Bi2MoO6 (Pca21): calculated and measured properties

Band gap. Calculations give 2.39 eV with DFT-r2SCAN, 2.30 eV with r2SCAN+rVV10, 2.46 eV with r2SCAN+U, 3.17 eV with r2SCANh, 3.62 eV with DD-RSH-CAM with spin-orbit coupling, 3.62 eV with GW (G0W0 from r2SCAN), 3.62 eV with G0W0 with spin-orbit coupling, 3.21 eV with DFT-HSE06 and 1.93 eV with DFT-PBEsol. Experiment gives 2.54 eV (orthorhombic Aurivillius, powder, UV-vis diffuse reflectance).

Highest zone-center phonon (calculated without LO-TO splitting). Calculations give 947 cm⁻¹ with DFT-r2SCAN and 973 cm⁻¹ with r2SCANh. In the lab it is 853 cm⁻¹ (gamma, powder, Raman).

Volume. Calculations give 13.66 Å³/atom with DFT-PBEsol, 13.94 Å³/atom with r2SCAN+U, 13.89 Å³/atom with r2SCANh, 13.46 Å³/atom with r2SCAN+rVV10 and 13.94 Å³/atom with DFT-r2SCAN. Experiment gives 13.64 Å³/atom (diffraction), 13.62 Å³/atom (diffraction) and 13.59 Å³/atom (diffraction).